DFT results

wurtzite GaSb [P6₃mc, #186]; PBEsol+D3(BJ); lowest q = 0 optical phonon frequency ν_opt (minus sign if imaginary) 35.24 cm⁻¹
ordered SnS₀.₅Te₀.₂₅Se₀.₂₅ [Pm, #6], +2.4% biaxial strain parallel to (001); rVV10; calculated energy band gap 0.7 eV
NbSSe, 2D sheet; DFT (LDA) (remark: doubtful); workfunction 6.0 eV
Heusler TiRu₂Al [Fm-3m, #225]; DFT (PBEsol); formation energy -0.7 eV atom⁻¹
ordered Ge₀.₅Sn₀.₅SSe, 2D sheet, both in-plane lattice constants changed by -1.2%; hybrid DFT (HSE06); ionization potential (IP) 6.2 eV
CaCo₂Ge₂ [I4/mmm, #139]; AM05; near-Fermi-level density of states (DOS, window half-width ≈ 0.2 eV) 0.461 states/eV per atom
WO3 [Cmcm], +3% shear strain between [001] and [100]; DFT (PBE) (remark: without LO-TO splitting); highest optical phonon frequency at Γ 968 cm⁻¹
TeI2 [P42/mnm]; rSCAN; electron effective mass 0.55 m_0
ZrSe2 [Pca21], at 7.5 GPa; DFT (r2SCAN); a 6.621 Å; b-axis length 6.217 Å; c-axis lattice parameter 6.272 Å; calculated density 6.411 g cm⁻³; mean NN distance 2.610 Å; average distance from the Se site to the atoms in its nearest-neighbour shell 2.704 Å [experimental value: ZrSe2 (hexagonal, P-3m1) at ambient pressure: density 5.48 g/cm³]
Ni₂GaBi [Pmc2₁, #26], +2.4% axial strain in the [001] direction; PET-MAD-S 1.6 (machine-learned potential); average volume per atom 16 Å^3/atom
beta-BiI, +0.75% axial strain in the [100] direction; PBE+D3(BJ); a 14.67 Å; b-axis length 4.362 Å; c-axis lattice parameter 10.48 Å; calculated density 7.057 g cm⁻³; mean NN distance 3.089 Å; minimum first-shell distance around I 3.113 Å [experimental value: BiI (C2/m): a = 14.359, b = 4.423, c = 10.481 Å (single crystal, 302 K, single-crystal X-ray diffraction, on the paper's own axes)]
TiPbCSn [Pmm2, #25]; DFT (PBEsol); average volume per atom 21 Å^3/atom
CaO; revPBE; average volume per atom 14 Å^3/atom [experimental value: volume 13.92 Å³/atom (300 K, diffraction)]
TiPtSi [F-43m, #216]; DFT (PBEsol); polycrystalline Poisson's ratio ν (Hill average) 0.319; longitudinal wave velocity of the polycrystalline aggregate 5.548 km/s; isotropic aggregate V_S 2.859 km/s; θ_D from the mean sound velocity 373.9 K
LaScTa₂O₈ [P2, #3]; MACE-MPA-0 (machine-learned potential); VRH shear modulus G 42.47 GPa; Hill-averaged Young's modulus 115.5 GPa; polycrystalline Poisson's ratio ν (Hill average) 0.359; longitudinal wave velocity of the polycrystalline aggregate 5.224 km/s; isotropic aggregate V_S 2.449 km/s; θ_D from the mean sound velocity 347.6 K
CuAu-I Al₀.₅In₀.₅As, +2.4% biaxial strain parallel to (001); rSCAN; directional harmonic mean hole mass ⟨1/m_h*⟩⁻¹ 0.159 m_0
ordered In₀.₂₅Ga₀.₇₅As₀.₅Sb₀.₅ [Pm, #6], -3% biaxial strain parallel to (001); CHGNet 0.3.0+D3(BJ) (machine-learned potential); average volume per atom 26 Å^3/atom
ordered Hf₀.₅Ti₀.₅Sn₀.₅Si₀.₅O₄ [I-4m2, #119], under an applied pressure of 4 GPa; DFT (PBEsol); electron effective mass 2.10 m_0
cubic Na₃Sb; GW (G₀W₀@PBE); calculated energy band gap 1.1 eV [experimental value: Na3Sb (hexagonal, Na3As type, P63/mmc): band gap 1.1 eV (n-type)]
GeSi7 [P-4m2], -3% biaxial strain in the (001) plane; GW (G₀W₀@PBE); calculated energy band gap 0.7 eV
D022 TaAl₃ [I4/mmm, #139]; DFT (PBE); ρλ figure of merit for basal-plane transport 54.57 10⁻¹⁶ Ω m²; c-axis resistivity–mean free path product 38.26 10⁻¹⁶ Ω m²
FeCo₂NiB₂ [Cm, #8], +2% biaxial strain parallel to (010); DFT (LDA); net magnetic moment μ 0.6 μB/atom
AgCuNiAl [F-43m, #216]; DFT (PBEsol); near-Fermi-level density of states (DOS, window half-width ≈ 0.2 eV) 0.414 states/eV per atom; mean Fermi velocity ⟨v_F⟩ 8.143 10⁵ m/s; VRH shear modulus G 28.60 GPa; Hill-averaged Young's modulus 80.80 GPa; elastic stiffness constant C11 156.9 GPa; elastic stiffness constant C12 153.2 GPa
GeVCSn [Pmm2, #25]; MACE-MPA-0 (machine-learned potential) (remark: doubtful: it relaxed to a cell whose proportions differ from the given one's by over 8%); average volume per atom 18 Å^3/atom